First-principles data

With PBEsol+D3, we obtain for aluminum nitride (+4.5% shear strain between [1-100] and [11-20]) a calculated band gap Eg of 4.15 eV. Experiment gives unstrained AlN (P63mc) a band gap of 6.02 eV. With MACE-MPA-0 (machine-learned potential), we obtain for Al2SSe2 (Imm2, no. 44) a V/N of 24.7 Å3/atom. Calculations on LiScIrSb (F-43m, no. 216) with GGA-PBEsol yield a directionally averaged hole effective mass (harmonic mean) of 0.333 m_0, a G_VRH of 68.52 GPa, a Young's modulus (Voigt–Reuss–Hill average) of 175.3 GPa, a single-crystal elastic constant C11 of 187.1 GPa and a single-crystal elastic constant C12 of 104.6 GPa. With r2SCAN50, we obtain for c-boron nitride a calculated band gap Eg of 8.84 eV. Experimentally, it has a band gap of 6.4 eV (zincblende, 300 K). With r²SCAN, we obtain for Ca2MgTe2S (Immm, no. 71) a calculated band gap Eg of 2.40 eV. Calculations on Cs2MnF5 (P4/mmm, no. 123) with HISS yield a calculated band gap Eg of 5.48 eV. With GGA-PBEsol, we obtain for Cr3WSi8 (C222, no. 21) a V/N of 12.1 Å3/atom. Calculations on AgLi2PS4 (I-42m, no. 121) with r²SCAN yield a calculated band gap Eg of 2.46 eV. With DFT-LDA, we obtain for Hf2CB (I41/amd, no. 141) (on the lattice of Hf2CN) a near-Fermi-level density of states (DOS, window half-width ≈ 0.2 eV) of 0.292 states/eV per atom. With HSE, we obtain for MgCdSeTe (R3m, no. 160) a calculated band gap Eg of 1.80 eV. Calculations on Sc2CrN3 (I4/mmm, no. 139) (on the lattice of Sc2TiN3) with MN15-L yield a net magnetization of 0.50 μ_B/atom. Calculations on Ta2TiCo9 (P-3m1, no. 164) (+3% biaxial strain in the (0001) plane, other dimensions held) with EAM (force field) yield an energy difference ΔE with respect to the unstrained lattice of 29.80 meV per atom and a direction-averaged in-plane stress σip (positive for tension) of 11.89 GPa. With r²SCAN, we obtain for ZnTiPt6 (P4/mmm, no. 123) a near-Fermi-level density of states (DOS, window half-width ≈ 0.2 eV) of 0.617 states/eV per atom. Calculations on Hf3PtS3Se5 (P3m1, no. 156) (+2% biaxial strain in the (0001) plane) with HISS+SOC yield a calculated smallest direct gap of 1.853 eV. With GGA-PBEsol, we obtain for lithium arsenide (Fm-3m, no. 225) a V/N of 14.3 Å3/atom. Experiment gives Li3As (P63/mmc) a volume of 16.27 Å³/atom (diffraction). With GGA-PBEsol, we obtain for BeInAlTeSe3 (P1, no. 1) (at 3 GPa) a static relative permittivity of 10.7. Calculations on Fr2Mn2Br5Cl (Amm2, no. 38) with r²SCAN (remark: not the ground state) yield a highest Gamma-point phonon wavenumber of the calculated cell of 242.2 cm-1, a largest on-site spin moment of 4.545 μB and an E_mix (ref. FrMnCl3 and FrMnBr3, both P63/mmc) of 1.684 meV per atom. Calculations on ZrTa2Mo6 (P-31m, no. 162) with LAK yield a ΔHf of -0.04 eV atom⁻¹. With BEEF-vdW, we obtain for Tl2GeS (I-42d, no. 122) a V/N of 33.2 Å3/atom. With r²SCAN, we obtain for NaInSTe (Cc, no. 9) a lowest optical phonon frequency at Γ (imaginary shown as negative) of 43.71 cm-1. Calculations on Rb2PdO2 (Immm) with DFT-LDA yield a B0 of 70 GPa. With GGA-PBEsol, we obtain for Mo6PtAl (Pm-3, no. 200) a near-Fermi-level density of states (DOS, window half-width ≈ 0.2 eV) of 0.650 states/eV per atom, a G_VRH of 128.9 GPa, a Young's modulus (Voigt–Reuss–Hill average) of 333.0 GPa, a single-crystal elastic constant C11 of 512.4 GPa, a single-crystal elastic constant C12 of 143.9 GPa and a single-crystal elastic constant C44 of 101.1 GPa. Calculations on ScGaAl2N4 (Pmm2, no. 25) with HSE yield a calculated smallest direct gap of 3.828 eV. Calculations on delafossite ScCuO2 (R-3m) with r2SCAN0 yield a V/N of 12.6 Å3/atom. As measured, ScCuO2 (R-3m) has a volume of 12.75 Å³/atom (diffraction). With r²SCAN, we obtain for gold(I) nitride (Pm-3m, no. 221) a calculated density of 12.79 g cm⁻³, an average nearest-neighbor distance of 2.141 Å, a lattice parameter a of 4.282 Å and an average of the 2 shortest interatomic distances from the Au site of 2.141 Å. With r²SCAN, we obtain for Ga3AlPAs3 (Pmm2, no. 25) (+1.5% biaxial strain in the (001) plane, other dimensions held) an average nearest-neighbor distance of 2.437 Å, a distance from aluminum to the closest atom in its first coordination shell of 2.415 Å and a longest Al–X distance (X = first-shell neighbor) of 2.474 Å. With BLYP, we obtain for LaPd4Zn (F-43m) (remark: doubtful: it includes the strain energy of another functional's geometry) a ΔHf of -0.62 eV atom⁻¹. Calculations on Ag2ScGaSSe3 (P1, no. 1) with PET-OMat-S (machine-learned potential) yield a G_VRH of 11.68 GPa, a Young's modulus (Voigt–Reuss–Hill average) of 32.49 GPa, a highest Gamma-point phonon wavenumber of the calculated cell of 329.6 cm-1, an E_mix (ref. Ag2Ga2SSe3 and Ag2Sc2SSe3, both C2) of 8.090 meV per atom, a ν (Hill average) of 0.391 and a speed of sound (longitudinal, polycrystalline) of 3.693 km s⁻¹. With r²SCAN, we obtain for RbCeS2 (R-3m, no. 166) (-1.2% uniaxial strain along [1-100]) a lowest optical phonon frequency at Γ (imaginary shown as negative) of 70.04 cm-1. Calculations on Sb2AlP2As (P-3m1) with r²SCAN yield a calculated band gap Eg of 0.00 eV. With HSE06+D3(BJ), we obtain for Al4SeS5 (Cm, no. 8) a directionally averaged hole effective mass (harmonic mean) of 0.536 m_0, a G_VRH of 30.17 GPa, a Young's modulus (Voigt–Reuss–Hill average) of 75.69 GPa, a highest Gamma-point phonon wavenumber of the calculated cell of 552.5 cm-1, an E_mix (ref. Al2Se3 and Al2S3, both P3m1) of 1.403 meV per atom and a ν (Hill average) of 0.254. Calculations on La6BiO12 (R-3, no. 148) with GGA-PBEsol yield a V/N of 16.2 Å3/atom.